When orthorhombic GeSc₂SeTe₃ in Imm2, No. 44 (at 1.5 GPa) is calculated with mBJ, the calculated band gap E_g is 0.4 eV. We ran PET-MAD-S 1.6 (machine-learned potential) on tetragonal CdHgTe₂ in P4̄m2, No. 115 (uniaxially strained by +2% along [100], zero transverse strain) and found that its frequency of the lowest Γ-point optical mode (negative values denote imaginary frequencies) is 21.15 1/cm. When trigonal Mo₇N₈V in P3m1, No. 156 is calculated with SevenNet-0 (machine-learned potential), the bulk modulus B is 349 GPa. When a 2D form of molybdenum(IV) telluride (uniaxially strained in-plane by -2%, normal to a shortest lattice vector) is calculated with GGA-PBE, the work function Φ is 4.5 eV. When orthorhombic Ge₄Si₃Sn in Amm2, No. 38 (uniaxial strain ε = +1.2% along [010]) is calculated with GFN1-xTB (tight binding), the volume per atom is 24 Å^3/atom. We ran HSE06@PBE on a 2D form of GeS₄Sb₂ (remark: doubtful: differences from other cells or methods may come from unequal k-meshes, smearings or other settings) and found that its valence band maximum below the vacuum level is 6.1 eV. We ran r²SCAN on cubic AgAlLi₂ in Fm3̄m, No. 225 and found that its calculated band gap E_g is 0.0 eV. We ran MACE-MPA-0 (machine-learned potential) on tetragonal CaInP₂Rb in P4̄m2, No. 115 (biaxially strained by -2.4% in the (001) plane) and found that its frequency of the lowest Γ-point optical mode (negative values denote imaginary frequencies) is 54.26 1/cm. When zinc-blende indium mononitride is calculated with PET-OMat-S (machine-learned potential) (remark: without LO-TO splitting), the top zone-centre optical mode is 434 1/cm. When InN (F-43m) is measured, the highest zone-centre phonon is 457 cm⁻¹ (film, Raman scattering). We ran GGA-PBE on trigonal InN₆Sc₂Y₃ in P3m1, No. 156 (biaxially strained by -1% in the (0001) plane) and found that its length of lattice vector a is 3.336 angstrom, its lattice parameter c is 16.40 angstrom, its crystal density is 5.836 g cm⁻³, its average nearest-neighbour interatomic distance is 2.345 angstrom, its shortest Y–neighbor distance in the first coordination shell is 2.376 angstrom and its distance from Y to its farthest first-shell neighbor is 2.416 angstrom. When tetragonal Co₃Cu₃Fe₂ in P4̄m2, No. 115 is calculated with SevenNet-0 (machine-learned potential) (remark: without LO-TO splitting), the top zone-centre optical mode is 216 1/cm. When monoclinic MgO₅Zn₄ in Cm, No. 8 (biaxially strained by -1% in the (100) plane) is calculated with AM05, the calculated band gap E_g is 1.2 eV. Experiment gives Mg0.2Zn0.8O (wurtzite, P63mc) a band gap of 3.58 eV (film, 300 K, UV-Vis transmittance and reflectance). When a 2D form of molybdenum(IV) sulfide (biaxial in-plane strain ε = +1%) is calculated with GGA-PBEsol, the strain energy per atom is 2.555 meV/atom and the average in-plane stress (tensile positive) is 1.446 N/m. When tetragonal FeMnNi₆ in P4/mmm, No. 123 (biaxially strained by +3.6% in the (110) plane) is calculated with GGA-PBE, the electronic DOS in a window of about ±0.2 eV centered on the Fermi energy is 0.671 states/eV per atom, the spin polarisation near the Fermi level is -42.82 % and the largest local magnetic moment (spin contribution) is 3.656 μ_B. When trigonal N₃NbTiZr in P3m1, No. 156 is calculated with LAK, the electronic DOS in a window of about ±0.2 eV centered on the Fermi energy is 0.381 states/eV per atom. We ran GGA-PBEsol on InBAl2N4 in Pm and found that its effective mass of electrons is 0.27 m0. We ran vdW-DF-cx on hcp elemental magnesium (-2.4% biaxial (112̄0) strain at constant perpendicular cell length) (remark: doubtful) and found that its electronic DOS in a window of about ±0.2 eV centered on the Fermi energy is 0.358 states/eV per atom. We ran GGA-PBEsol on orthorhombic Cr₂Ge₆Ti in C222, No. 21 and found that its magnetic moment per atom is 0.2 μ_B/atom. When monoclinic Co₂NiRuSi₈ in C2/m, No. 12 (at 12 GPa) is calculated with LDA, the calculated band gap E_g is 0.0 eV. We ran GGA-PBE on trigonal AgF₆GeRb in P3m1, No. 156 and found that its heat of formation is -2.3 eV atom⁻¹. We ran PW91 on BaCaHf2O6 in P4/mmm and found that its calculated direct band gap is 3.922 eV. When Ge3CO8 in C2 is calculated with GGA-PBE (remark: doubtful: it includes the strain energy of another functional's geometry), the heat of formation is -1.4 eV atom⁻¹. When CoFe in Pm-3m is calculated with GGA-PBE, the magnetic moment per atom is 2.2 μ_B/atom. As measured, CoFe (Pm-3m) has a saturation moment per atom of 2.5 μB (0 K). We ran PBE+D3(BJ) on orthorhombic S₃Sb₄Se₃ in Pmn2₁, No. 31 and found that its effective mass of electrons is 0.45 m0.